1. IrSn<sub>2</sub> (space group I4/mcm): GGA-PBEsol V/N 19.5 Å³/atom; vs experiment: IrSn2 (Fm-3m): volume 21.22 Å³/atom (diffraction)
2. ErCu2As2 (space group P-3m1): GGA-PBEsol magnetization M 0.53 μB per atom